CoPt7 (Fm-3m) / DFT-LDA / average volume per atom: 14 Å³ per atom
Zr2Ti4GeAs2 (Amm2, orthorhombic), biaxial ε_∥ = +3%, (001) plane / DFT (PBEsol) / average volume per atom: 18 Å³ per atom
Zr2TiPd2Ni2As4 (Pm, monoclinic), biaxial ε_∥ = +1.5%, (001) plane / PET-OMat-S+D3(BJ) (machine-learned potential) / average volume per atom: 17 Å³ per atom
Sc2VAsO8 (Amm2, orthorhombic), biaxial ε_∥ = +2.25%, (001) plane / PET-OMat-S (machine-learned potential) / average volume per atom: 14 Å³ per atom
Sb2RuFeO6 (Cm, monoclinic) / DFT (PBEsol) / average volume per atom: 13 Å³ per atom
Ti4Co2AgIn4 (P2/m, monoclinic), biaxial ε_∥ = +1.2%, (001) plane / SevenNet-l3i5 (machine-learned potential) / average volume per atom: 18 Å³ per atom
TiV5C4 (P4/m) / GFN1-xTB (tight binding) / average volume per atom: 9 Å³ per atom
SiSSe (P222_1, orthorhombic) / DFT-LDA / average volume per atom: 22 Å³ per atom
B4PAsSb2 (Amm2, orthorhombic), at 1 GPa / B3PW91 / average volume per atom: 15 Å³ per atom
CaPdBN (P4/nmm, tetragonal), biaxial ε_∥ = +2%, (110) plane / DFT (PBEsol) / average volume per atom: 14 Å³ per atom
CaTeF6 (C2/m, monoclinic) / r2SCAN meta-GGA / average volume per atom: 19 Å³ per atom
C6N4 (P21/c), at 8 GPa / rev-vdW-DF2 / average volume per atom: 11 Å³ per atom
V4Pd4AgAu3 (C2, monoclinic), biaxial ε_∥ = +1%, (001) plane / r2SCAN meta-GGA (remark: doubtful) / average volume per atom: 15 Å³ per atom
Mg4ZnS5 (R3m, rhombohedral) / r2SCAN meta-GGA / average volume per atom: 22 Å³ per atom
LiBa2AgAs2 (P-6m2, hexagonal) / PBEsol0 / average volume per atom: 27 Å³ per atom
K2CeF6 (P-62m) / DFT (PBEsol) / average volume per atom: 15 Å³ per atom
WMoIr2Co4 (Amm2, orthorhombic), biaxial ε_∥ = -1%, (001) plane / DFT (PBEsol) / average volume per atom: 12 Å³ per atom
L10 AuCu (P4/mmm, tetragonal), biaxial ε_∥ = -1.5%, (100) plane / r2SCAN meta-GGA / average volume per atom: 14 Å³ per atom [lab value: unstrained AuCu (P4/mmm): volume = 14.39 Å³/atom (diffraction)]
YAuOS (Cmme, orthorhombic), biaxial ε_∥ = +2%, (001) plane / DFT (PBEsol) / average volume per atom: 17 Å³ per atom
Ca2PtNiO6 (R-3, rhombohedral) / MACE-MPA-0 (machine-learned potential) / average volume per atom: 12 Å³ per atom
GaSF (P3m1, trigonal), at 1 GPa / r2SCAN+D3(BJ) / average volume per atom: 19 Å³ per atom
ZrTi4Co (P4/mmm) / HSE06 hybrid DFT / average volume per atom: 17 Å³ per atom
MoPt2 (Immm) / rev-vdW-DF2 / average volume per atom: 15 Å³ per atom [lab value: volume = 15.06 Å³/atom (diffraction)]
HfTi2PdNi3P4 (Pm), +1% biaxial strain in the (001) plane / PET-MAD-S 1.6 (machine-learned potential) / average volume per atom: 14 Å³ per atom
Pd3Ni3GeSi5 (P4mm), -3.6% uniaxial strain along [110] / DFT (PBEsol) / average volume per atom: 13 Å³ per atom
In4AlP4As (R3m, rhombohedral), biaxial ε_∥ = -1%, (11-20) plane / r2SCAN meta-GGA / average volume per atom: 25 Å³ per atom
SnGeO3 (P-31m) / rev-vdW-DF2 / average volume per atom: 14 Å³ per atom
Au5In (R32, rhombohedral) / rMS-RPBEl / average volume per atom: 18 Å³ per atom
Cs3PoF (Pm-3m, cubic) / PET-MAD-S 1.6 (machine-learned potential) / average volume per atom: 40 Å³ per atom
GeSiC (P-3m1, trigonal) / rev-vdW-DF2 / average volume per atom: 15 Å³ per atom
Ir2Co8CuNi (C2, monoclinic) / DFT (PBEsol) / average volume per atom: 11 Å³ per atom
InGa5Al2As8 (C2, monoclinic), at 1.5 GPa / HSE06 hybrid DFT / average volume per atom: 23 Å³ per atom